{"compound": "Pd", "space_group": "Fm-3m", "system": "(311) surface, 8.2 Å film", "method": "vdW-DF-C09", "WF [eV]": 5.07, "lab value": "Pd (Fm-3m): work function = 5.12 eV (given as minus the chemical potential of the bulk metal)"}
{"compound": "BaCuPS₄(100)", "space_group": "I4̄", "system": "thickness t = 13.5 Å", "method": "DFT (PBEsol)", "γ_surf [J/m^2]": 0.16}
{"compound": "L21 AlCo₂Fe", "system": "silicon substitutional on aluminum, site fraction 1/8", "method": "DFT (PBEsol)", "substitutional energy [eV]": -0.42}
{"compound": "D019 Ir₃W", "system": "titanium substitutional on iridium, site fraction 1/18", "method": "DFT (PBEsol)", "electronic density of states near the Fermi level (within about 0.4 eV) [states/eV per atom]": 0.634}
{"compound": "Ag₂ClF₂", "space_group": "Fddd", "method": "optB88-vdW", "cell volume per atom [Å³ per atom]": 17.4}
{"compound": "MgIn2SnO6", "space_group": "R3", "method": "r2SCAN meta-GGA", "effective mass of electrons [m_e]": 0.24}
{"compound": "O₄PtSn", "system": "germanium substitutional on tin in a sheet, Ge doping level: 25%", "method": "mBEEF", "VBM depth below vacuum [eV]": 7.90}
{"compound": "Al₆Cu₂RuW(010)", "space_group": "Amm2", "system": "thickness t = 6.4 Å", "method": "HISS+SOC", "WF [eV]": 4.63}
{"compound": "Ta₄W₃", "space_group": "I4/mmm", "system": "neutral tungsten vacancy (next to 8 Ta), simulation box of 35 atoms", "method": "HSE06 hybrid DFT", "electronic density of states near the Fermi level (within about 0.4 eV) [states/eV per atom]": 0.701}
{"compound": "Al2MoO6", "space_group": "P42/mnm", "system": "(100) surface, 6.7 Å film", "method": "HSE12s", "computed band gap [eV]": 2.14}
{"compound": "La3PdGa3Ge2", "space_group": "P-62m", "system": "(10-10) surface, 18.8 Å film", "method": "r2SCAN meta-GGA", "γ_surf [J/m^2]": 0.84}
{"compound": "Co₄FeNi₂Pd", "space_group": "Pm", "method": "EAM (force field)", "cell volume per atom [Å³ per atom]": 11.7}
{"compound": "cubic BaO₃Ru", "method": "DFT (PBEsol)", "computed band gap [eV]": 0.00}
{"compound": "Cu₄MnSe₄(001)", "space_group": "I4̄2m", "system": "thickness t = 16.7 Å", "method": "r2SCAN meta-GGA", "WF [eV]": 4.56}
{"compound": "LaBS3", "space_group": "P21/m", "system": "(100) surface, 5.0 Å film", "method": "DFT-LDA", "computed band gap [eV]": 1.75, "lab value": "bulk LaBS3 (Pna21): band gap = 2.9 eV (powder, diffuse reflectance)"}
{"compound": "AgLa₅Mg₄", "space_group": "P4/mmm", "method": "r2SCAN meta-GGA", "electronic density of states near the Fermi level (within about 0.4 eV) [states/eV per atom]": 0.993}
{"compound": "RbS₄TlY₂(112̄0)", "space_group": "P6̄m2", "system": "thickness t = 10.0 Å", "method": "DFT (PBEsol)", "computed Eg^dir [eV]": 1.937}
{"compound": "PdScY(101̄0)", "space_group": "P6̄2m", "system": "thickness t = 18.3 Å", "method": "r2SCAN+SOC", "remark": "doubtful: it includes the strain energy of another functional's geometry", "γ_surf [J/m^2]": 1.26}
{"compound": "AuPd₂Se₃", "space_group": "P3̄m1", "system": "copper substitutional on gold, site fraction 1/6", "method": "r2SCAN meta-GGA", "lattice parameter a [Å]": 7.401, "unit-cell parameter c [Å]": 5.023, "doped-site bond distance d_avg, averaged over the 6 nearest neighbours [Å]": 2.742, "change in average atomic volume [%]": -0.773}
{"compound": "Ca6VO8", "space_group": "I4/mmm", "system": "neutral O vacancy (5-fold site), 30-atom cell", "method": "WC", "remark": "doubtful: the average over energy may be far from the value at the Fermi level itself, and can even change the other way", "electronic density of states near the Fermi level (within about 0.4 eV) [states/eV per atom]": 0.252}
{"compound": "HgIn4P4S", "space_group": "R3m", "system": "Sb substituting for S, 1 in 4", "method": "DFT-LDA", "remark": "doubtful: it includes the strain energy of another functional's geometry", "substitutional energy [eV]": 1.79}
{"compound": "HfO₆TaV", "space_group": "P4₂nm", "method": "DFT (PBEsol)", "polycrystalline shear wave velocity [km/s]": 3.452, "Debye temperature (elastic) [K]": 510.5}
{"compound": "MgZrPdAg", "space_group": "F-43m", "system": "(110) surface, 4.6 Å film", "method": "r2SCAN meta-GGA", "γ_surf [J/m^2]": 1.31}
{"compound": "Y3NpH8", "space_group": "Pm-3m", "method": "DFT (PBEsol)", "remark": "not the ground state", "crystal density [g cm⁻³]": 6.185, "mean NN distance [Å]": 2.233, "lattice parameter a [Å]": 5.160, "mean bond length at the Np site for 8-fold coordination [Å]": 2.240, "mean bond length at the Y site for 8-fold coordination [Å]": 2.233}
{"compound": "GeLu₂O₇Si", "space_group": "Cm", "system": "neutral oxygen vacancy (site 1 of 5), simulation box of 33 atoms", "method": "PBEsol+D3(BJ)", "computed largest gap near EF [eV]": 3.624, "computed ε(lowest unoccupied) − ε(highest occupied) [eV]": 3.624}
{"compound": "Ni₄PdPt₂(112̄0)", "space_group": "R3m", "system": "thickness t = 4.0 Å", "method": "DFT (PBEsol)", "net magnetic moment μ [Bohr magnetons per atom]": 0.66}
{"compound": "CaCoGe₂Mn", "space_group": "I4̄m2", "method": "DFT-LDA", "electronic density of states near the Fermi level (within about 0.4 eV) [states/eV per atom]": 0.644, "spin polarisation in the vicinity of the Fermi level [%]": 1.27, "maximum spin magnetic moment on a single atom [Bohr magnetons]": 3.173}
{"compound": "C₃Hf₂Zr", "space_group": "C2/m", "system": "neutral zirconium vacancy, simulation box of 24 atoms", "method": "HSE06 hybrid DFT", "electronic density of states near the Fermi level (within about 0.4 eV) [states/eV per atom]": 0.271}
{"compound": "F₆SrZn₂", "space_group": "P3̄1m", "method": "optB88-vdW", "remark": "doubtful", "hole eff. mass (directional harmonic avg.) [m_e]": 4.740}
{"compound": "GaInLi₂S₄", "space_group": "I4̄", "method": "HSE06 hybrid DFT", "computed largest gap near EF [eV]": 3.689, "computed ε(lowest unoccupied) − ε(highest occupied) [eV]": 3.689}
{"compound": "BaRh₄Sn₆", "space_group": "I4̄2m", "method": "HSE06 hybrid DFT", "computed band gap [eV]": 0.00}
{"compound": "AlCu₄Sc₅", "system": "thin film exposing the (101) face, ~13 Å thick ({510} of the parent cubic lattice), outermost Cu replaced by Ag", "method": "r2SCAN meta-GGA", "net magnetic moment μ [Bohr magnetons per atom]": 0.06}